compound, symmetry, case, theory, remark, result, experimental value
rock-salt LiCl, -, -, DFT-PBE, -, theoretical smallest direct gap 6.256 eV, "band gap = 9.5 eV (approximate, exciton absorption not clearly separated, optical absorption)"
SnScSe2I, No. 119, +3% [001] uniaxial strain, DFT-PBE, doubtful, mean electronic relative permittivity 11.67; long-wavelength refractive index (mean over directions) 3.417, -
Mn, No. 229, -, DFT (LDA), -, bulk modulus 330 GPa, "Mn (α, I-43m): bulk modulus = 120 GPa"
ordered CdS0.8Se0.2, No. 160, pressurized to 2 GPa, MACE-MPA-0 (machine-learned potential), -, volume 26.0 Å³ per atom, -
Sb2SiO5, No. 36, -, DFT-PBE, -, hole mass (harmonic mean over directions) 2.056 m_e, -
Al3CoTi2, No. 99, pressurized to 7.5 GPa, DFT-PBE, -, density of states within about 0.2 eV of the Fermi level 0.733 states/eV per atom, -
MoS2, -, sheet, DFT-PBE, -, work function 5.78 eV, -
SnTiBa2O6, No. 123, +2% [100] uniaxial strain, DFT-PBEsol, -, lattice constant c 4.051 Å; density 6.595 g/cm³; mean distance to the nearest neighbour 2.172 Å; shortest distance from Ba to its first shell of neighbours 2.855 Å; longest distance from Ba to its first shell of neighbours 2.923 Å; mean transverse strain -0.448 %, -
ZrLa2N2S2, No. 187, -, DFT-r2SCAN, -, hole mass (harmonic mean over directions) 0.340 m_e, -
ordered Sn0.25Ge0.625Si0.125, No. 160, -3% biaxial (0001) strain at constant perpendicular cell length, DFT-PBEsol, -, density of states within about 0.2 eV of the Fermi level 0.200 states/eV per atom, -
alpha-MoSi2, -, -, DFT-PBEsol, -, density of states within about 0.2 eV of the Fermi level 0.086 states/eV per atom; shear modulus (Hill average) 189.7 GPa; Young's modulus (Hill average) 442.1 GPa; energy relative to the P6222 structure -27.63 meV/atom; Poisson's ratio (Hill average) 0.165; longitudinal speed of sound in a polycrystal 8.638 km/s, "shear modulus = 166.5 GPa (tetragonal, sample density 6.041 g/cm3, about 97% dense), Young's modulus = 414 GPa (tetragonal), Poisson's ratio = 0.165 (tetragonal)"
AlGaInN3, No. 9, "biaxial ε_∥ = +2.4%, (100) plane", HSE06@PBE, -, theoretical band gap 2.51 eV, -
CoMnIrSi, No. 216, -, vdW-DF-cx, -, formation energy -0.41 eV per atom, -
ordered Zr0.5Ti0.5O2, No. 31, strained +6.75% in shear between [100] and [010], HSE06+D3(BJ), -, theoretical smallest direct gap 5.031 eV, "unstrained Zr0.5Ti0.5O2 (alloy, Pbcn): band gap = 3.65 eV (diffuse reflectance at room temperature)"
SrMnO3, Pm-3m, at 4.5 GPa, DFT-PBEsol, -, elastic constant C44 125.5 GPa; largest spin moment on one atom 2.325 μB; Poisson's ratio (Hill average) 0.252; longitudinal speed of sound in a polycrystal 7.911 km/s; transverse speed of sound in a polycrystal 4.555 km/s; elastic Debye temperature 685.4 K, "SrMnO3 (cubic perovskite, Pm-3m) at ambient pressure: ordered moment = 2.6 μB (for Mn)"
normal spinel Ga2MnO4, -, -, DFT-PBE, not the ground state, largest spin moment on one atom 4.488 μB, "ordered moment = 3.6 μB (spinel, for Mn, Mn2+ on tetrahedral A sites, neutron diffraction)"
baddeleyite-type TiO2, -, "biaxial ε_∥ = +0.8%, (001) plane", DFT-PBE, -, "energy relative to the unstrained cell 1.399 meV/atom; mean in-plane stress, positive in tension 2.769 GPa", -
Sn4Ag2NiPd, No. 164, -, DFT-PBE, -, theoretical band gap 0.00 eV, -
ordered Hf1.5Zr1.5Al3C5, No. 156, "biaxial ε_∥ = +4.5%, (11-20) plane", DFT-r2SCAN, doubtful, energy relative to the unstrained cell 64.04 meV/atom, -
K5AgS3, P-62m, +0.5% biaxial strain in the (0001) plane, HSE06@PBE, -, theoretical smallest direct gap 2.129 eV, -
AlLuLa2O6, No. 12, "under uniaxial strain of +1.6% in the [001] direction, other dimensions fixed", PBE+D3, -, theoretical band gap 3.65 eV, -
Ga2Ca3N4, No. 15, in the unit cell of Ca3Al2N4, DFT-PBE, -, theoretical smallest direct gap 2.120 eV, -
ScYO3, No. 156, -, DFT-HSE06, -, theoretical band gap 5.40 eV, ScYO3 (amorphous): band gap = 6.0 eV (film)
Co3RhAl4, Im-3m, -, PET-OMAD-S (machine-learned potential), -, volume 11.8 Å³ per atom, -